DFT results

Compound & Symmetry & System & Functional & Result & observed \\
\hline
AlFe2 & C2/m & - & r2SCAN meta-GGA & bulk modulus 152 GPa & - \\
ZrPdAs & Pmmn & - & r2SCAN meta-GGA & volume 17 Å³ per atom & volume = 16.72 Å³/atom (diffraction) \\
ordered Cu2Te2.5Se0.5 & Pmmn & neutral Cu-site vacancy, Cu-rich growth conditions & r2SCAN meta-GGA & defect formation energy 0.5 eV & - \\
Mn2SrSb2 & P-3m1 & - & r²SCAN+rVV10 & net moment 0.0 μB per atom & - \\
thallium calcium chloride (TlCaCl3) & Cmcm & - & r2SCAN meta-GGA & energy of formation -2.1 eV per atom & - \\
Tl2F3 & C2/m & - & r2SCAN meta-GGA & depth of the self-trapped hole's level 1.92 eV; hole self-trapping energy 0.812 eV & - \\
Al5Zn12Ca2 & R-3m & - & r2SCAN meta-GGA & energy of formation -0.2 eV per atom & - \\
ScSrF5 & C2/c & - & DD-r²SCANH with spin-orbit coupling & excess of the least direct gap over the band gap by DD-r2SCANH 0.02 eV & - \\
ZrSrN2 & R-3m & - & r²SCAN, without spin-orbit coupling, over all directions & mean electron mass 0.30 electron masses & - \\
Zn3Te2Se & Cc & - & HSE06 hybrid DFT & net moment 0.0 μB per atom & - \\
defect chalcopyrite HgAl2Se4 & I-4 & - & r²SCAN+rVV10 & energy of the cheapest swap of two unlike atoms 0.59 eV & - \\
beta-gallium(II) selenide & - & - & optB86b-vdW & net moment 0.0 μB per atom & - \\
Rb2GeTeO6 & R3 & (11-20) surface & r²SCAN+rVV10 & semilocal ionisation energy 6.30 eV; semilocal electron affinity 2.77 eV & - \\
Ti2ScN3 & Immm & dilute Hf dopant & r2SCAN meta-GGA & heat of solution of Hf -2.85 eV; heat of solution of Hf at saturation 0.60 eV; change of volume by one atom of Hf 5.1 Å³ & - \\
Hg8Te7Se & F-43m & - & r²SCAN+rVV10 & energy of formation -0.2 eV per atom & - \\
BiCa2Na3O6 & Fddd & - & HSE06 hybrid DFT & calculated least direct gap 3.36 eV; calculated band gap with spin-orbit coupling 3.37 eV & - \\
AlNaSiO4 & P213 & - & r2SCAN meta-GGA & electronic permittivity by r2SCAN 2.22 & - \\
PdLa2I2 & R-3m & - & r²SCAN+rVV10 & net moment 0.0 μB per atom & - \\
BeMgSi2P4 & I-4 & - & r²SCAN, without spin-orbit coupling, at 300 K & density-of-states mass of the electrons 0.41 mₑ; density-of-states mass of the holes 1.95 mₑ & - \\
ZrIn2Se3 & P21/m & - & r²SCAN+rVV10 & shear modulus 12 GPa; Young's modulus 31 GPa & - \\
AlGePo & P-3m1 & - & HSE06 hybrid DFT & calculated band gap 0.9 eV & - \\
Hf4ON(11-1) surface & P21/c & - & r²SCAN+rVV10 & surface energy 2.5 J/m² & - \\
BeGeSb2 & I-42d & - & r²SCAN+rVV10 & elongation of the equilibrium shape 1.01; flatness of the equilibrium shape 1; mean surface energy of the equilibrium shape 0.88 J/m²; formation energy of a 5 nm particle 0.185 eV per atom; sphericity of the equilibrium shape 0.97 & - \\
NdKGeS4 & P21 & - & r2SCAN meta-GGA & bulk modulus 24 GPa & - \\
Sc4Sr3O9 & R3 & - & DFT (PBEsol) & bulk modulus 132 GPa & - \\
AlCoGe(100) surface & P21/m & NSP calculation & r2SCAN meta-GGA & surface energy 0.9 J/m² & - \\
BiLiP4O12 & C2/c & - & r2SCAN meta-GGA & electron self-trapping energy 1.34 eV; depth of the self-trapped electron's level 3.11 eV & - \\
CuIn2Ga2Sb2PTe2 & I-4m2 & - & r²SCAN+rVV10 & density 5.64 g/cm³; energy above competing phases 74 meV/atom; cohesive energy 3.21 eV/atom & - \\
Ni23Co8Fe & P4/mmm & - & r2SCAN meta-GGA & net moment 1.1 μB per atom & - \\
GaKTe2(102) surface & I-42d & - & r2SCAN meta-GGA & surface energy 0.3 J/m² & - \\
Sc3Pa & P-6m2 & - & r2SCAN meta-GGA & shear modulus 40 GPa; Young's modulus 99 GPa & - \\
Ho6FeSb2 & P-62m & - & r2SCAN meta-GGA & density 8.96 g/cm³; energy above competing phases 2 meV/atom; states at Fermi level 0.79 per eV per atom & density = 9.019 g/cm³ (Fe2P type, X-ray density, powder XRD Rietveld) \\